According to r2SCAN+U, MnFe2TiO6 (space group R3) has an enthalpy of formation of -2.24 eV/atom.
At the HSE06 hybrid DFT level, spinel CdIn2Se4 shows a total magnetic moment per atom of 0.00 Bohr magnetons per atom.
At the r2SCAN meta-GGA level, K3NCl6 (space group C2/m) shows a total magnetic moment per atom of 0.00 Bohr magnetons per atom.
According to DFT (PBE), CuPdO2 (space group Pmna) has a total magnetic moment per atom of 0.00 Bohr magnetons per atom.
At the a test of r2SCAN+U's magnetic order (no splitting calculated) level, CsFeF4 (space group P4/nmm) shows a HSE06 mean altermagnetic band splitting of 0.000 eV.
At the PBE0 level, CsRb2F6 (space group C2/m) shows a calculated bandgap energy of 5.27 eV.
At the r2SCAN meta-GGA level, RbAl2PS6 (space group I4cm) shows a compression modulus of 13 GPa.
According to DFT (PBE), Cu4Be3B3S10 (space group C2) has a calculated density of 3.57 g/cm3, an energy above the convex hull of competing phases of 22 meV/atom, an atomisation energy per atom of 4.26 eV/atom and a density of states at the Fermi level of 0.48 per eV per atom.
According to r2SCAN+rVV10, KNa4BaSb3 (space group P4/mmm) has a total magnetic moment per atom of 0.00 Bohr magnetons per atom.
At the HSE06 with spin-orbit coupling level, MgGa2Te4 (space group R-3m) shows an E_g,dir − E_g (HSE06+SOC) of 0.00 eV and an E_g(HSE06) − E_g(HSE06+SOC) of 0.27 eV.
According to r2SCAN meta-GGA, Na2MgSnS4 (space group I-42m) has a calculated density of 2.54 g/cm3, an energy above the convex hull of competing phases of 66 meV/atom and an atomisation energy per atom of 3.50 eV/atom.
According to r2SCAN+rVV10, TlScZrS4 (space group C2/c) has a cell volume per atom of 23.8 Å^3/atom.
At the HSE06 hybrid DFT level, AgZn2InTe4 (space group I-42m) shows a calculated direct gap E_g^dir of 1.46 eV, a calculated density of 5.69 g/cm3 and an energy above the convex hull of competing phases of 9 meV/atom.
According to HSE06 hybrid DFT, PbMgO3 (space group R3c) has a cell volume per atom of 11.9 Å^3/atom.
According to HSE06 hybrid DFT, Tb2O3 (space group R-3c) (remark: 4f levels left out) has a calculated bandgap energy of 5.77 eV. When Tb2O3 (Ia-3) is measured, the band gap is 3.8 eV.
According to r2SCAN+U fit to orders, LaMnO3 (space group P21/c) has a magnon band width W_mag (fit to spin configurations) of 229 meV, a paramagnetic Curie temperature θ_p by total-energy mapping of magnetic orders of 858 K and a spin stiffness D (fit to magnetic orderings) of 238 meV Å². When LaMnO3 (Pnma) is measured, the Curie-Weiss temperature is 52 K.
At the r2SCAN meta-GGA level, Nb2NiC (space group P63/mmc) shows a total magnetic moment per atom of 0.00 Bohr magnetons per atom.
At the DFT (PBE) level, CsCrCl3 (space group C2/c) shows a calculated density of 3.21 g/cm3, an energy above the convex hull of competing phases of 56 meV/atom and an atomisation energy per atom of 3.28 eV/atom.
At the r2SCAN meta-GGA level, KCrO2 (space group Fd-3m) shows a max. atomic moment of 2.54 Bohr magnetons, a spontaneous magnetization of 0.74 T and an energy of the lowest non-ferromagnetic order relative to the ferromagnetic state of 5 meV per magnetic atom.
According to r2SCAN+U, V2O5 (space group Cc) has a calculated bandgap energy of 1.99 eV. In experiments on V2O5 (Pmmn), the optical gap is 2.31 eV (powder, diffuse reflectance).
According to HSE06 hybrid DFT, SrIBr (space group Pbcm) has a calculated direct gap E_g^dir of 4.82 eV. Measurements on SrIBr (Pnma) find an optical gap of 5.7 eV (78 K).
At the HSE06 hybrid DFT level, Sc3C2Cl (space group C2/m) shows a calculated direct gap E_g^dir of 0.79 eV.
At the r2SCAN+rVV10 level, NbPSe3 (space group R-3) shows a calculated density of 5.42 g/cm3, an energy above the convex hull of competing phases of 255 meV/atom and an atomisation energy per atom of 4.07 eV/atom.
At the r2SCAN meta-GGA level, LaRh (space group Fm-3m) shows a cell volume per atom of 24.7 Å^3/atom.